Simulation summary

According to r2SCAN+rVV10, Zr2GaN (R-3m) has a formation energy per atom of -1.28 eV atom⁻¹.
At the DFT-r2SCAN level, Sc$_2$ZrGa (P4/mmm) shows a formation energy per atom of -0.36 eV atom⁻¹.
At the vdW-DF level, NaAlSi (P6$_3$/mmc) shows a formation energy per atom of -0.12 eV atom⁻¹.
At the PET-OMat-S (machine-learned potential) level, AgAl$_4$Si (P4/mmm) shows an average volume per atom of 18.5 Å³/atom.
At the DFT-PBEsol level, Ca$_3$As$_2$P (P-62m) shows a lowest optical phonon frequency at Γ (imaginary shown as negative) of 93.42 cm⁻¹.
At the DFT-r2SCAN level, Sr$_2$LaHfO$_6$ (C2/m) shows a crystallographic density D$_x$ of 6.223 g/cm³, a mean NN distance of 2.194 Å, an a of 10.37 Å, a lattice parameter b of 6.028 Å, a lattice parameter c of 6.046 Å and a conventional unit cell angle β of 123.8 deg.
According to DFT (LDA), HgCN$_2$ (R-3m) has a hole conductivity effective mass (directional harmonic mean) of 0.639 m_0, a Voigt–Reuss–Hill shear modulus of 16.84 GPa, an aggregate Young's modulus Y (VRH) of 47.87 GPa, an elastic stiffness constant C$_{11}$ of 111.4 GPa and an elastic stiffness constant C$_{12}$ of 78.16 GPa.
At the GAM level, cubic Sr$_2$Si (Fm-3m) (-1.6% biaxial strain in the (001) plane) shows an average volume per atom of 35.2 Å³/atom. Measurements on unstrained Sr2Si (Pnma) find a volume of 33.35 Å³/atom (diffraction).
At the rVV10 level, 1T-SnSe$_2$ (P-3m1) (+3% shear strain between [11-20] and [1-100]) shows an E$_{strain}$ of 2.431 meV per atom and a shear stress of 0.961 GPa.
At the PET-OMAD-S+D3(BJ) (machine-learned potential) level, ordered In$_{0.75}$Ga$_{0.25}$Se$_{0.5}$S$_{0.5}$ (Cm) (at 1.5 GPa) (remark: doubtful: it relaxed to a cell whose proportions differ from the given one's by over 8%) shows a lowest optical phonon frequency at Γ (imaginary shown as negative) of 48.46 cm⁻¹.
According to DFT-PBEsol, TiTa$_2$CN$_2$ (P-3m1) has a lowest optical phonon frequency at Γ (imaginary shown as negative) of 117.7 cm⁻¹, a basal-plane ρ$_e$-ph at 300 K of 24.15 uOhm cm, a ρ$_c$ (phonon-limited, 300 K) of 23.52 uOhm cm, a dimensionless electron–phonon coupling λ$_{el}$-ph of 1.183 and a conduction-electron mean free path at 300 K of 2.649 nm.
According to r2SCAN+D3(BJ), CsK$_2$P (Fm-3m) has an effective mass of electrons of 0.39 m_0.
According to SOGGA11, In$_3$Bi$_2$ (P-3m1) has a formation energy per atom of 0.01 eV atom⁻¹.
At the LAK level, NiAs$_2$ (C2/c) shows a calculated minimum vertical band gap of 0.739 eV. Experimentally, NiAs2 (β, rammelsbergite, marcasite type, Pnnm) has a band gap of 0.05 eV (ceramic, thermal gap, approximate, from data at 400-500 K, resistivity vs temperature).
At the HISS level, CaZn (Pm-3m) shows a density of states N(E) averaged over approximately E$_F$ ± 0.4 eV of 0.546 states/eV per atom and a maximum zone-centre vibrational frequency of the computational cell of 171.7 cm⁻¹.
According to HISS, CsNa$_2$LaCl$_6$ (R3) has an elastic stiffness constant C$_{33}$ of 20.33 GPa, an elastic stiffness constant C$_{44}$ of 6.55 GPa, a Poisson's ratio ν$_H$ in the Hill approximation of 0.312, a polycrystalline longitudinal elastic wave velocity v$_l$ of 2.813 km s⁻¹, a shear sound speed (polycrystalline) of 1.470 km s⁻¹ and a Debye temperature Θ$_D$ from the average sound velocity of 155.3 K.
According to DFT-HSE06, CuAu-ordered AgInSe$_2$ (P-4m2) has a crystallographic density D$_x$ of 5.610 g/cm³, a mean NN distance of 2.625 Å, an a of 4.216 Å, a lattice parameter c of 6.339 Å and an average distance from the In site to its 4 nearest neighbors of 2.612 Å. Measurements on AgInSe2 (chalcopyrite, I-42d) find a density of 5.81 g/cm³ (X-ray).
At the DFT-HSE06 level, Ta5Au (C2/m) shows a formation energy per atom of -0.07 eV atom⁻¹.
According to PET-OMAD-S (machine-learned potential), Al$_2$SiS (I-42d) (remark: without LO-TO splitting) has a highest phonon wavenumber at q = 0 (without LO–TO splitting) of 475 cm⁻¹.
According to DFT-HSE06, CaYS$_2$ (P6$_3$/mmc) (remark: doubtful: it includes the strain energy of another functional's geometry) has a formation energy per atom of -2.19 eV atom⁻¹.
At the DFT-PBEsol level, NaLiSrSiO$_4$ (I-4) shows a polycrystalline longitudinal elastic wave velocity v$_l$ of 6.352 km s⁻¹, a shear sound speed (polycrystalline) of 3.515 km s⁻¹ and a Debye temperature Θ$_D$ from the average sound velocity of 511.3 K.
At the r2SCAN+SOC level, MgScAu$_2$ (P6$_3$/mmc) shows a formation energy per atom of -0.78 eV atom⁻¹.
At the MACE-MPA-0 (machine-learned potential) level, ilmenite MnIrO$_3$ (remark: not the ground state) shows an average volume per atom of 11.8 Å³/atom.
At the DFT-PBEsol level, ScNi$_2$P$_2$ (P-3m1) (remark: without LO-TO splitting) shows a highest phonon wavenumber at q = 0 (without LO–TO splitting) of 376 cm⁻¹.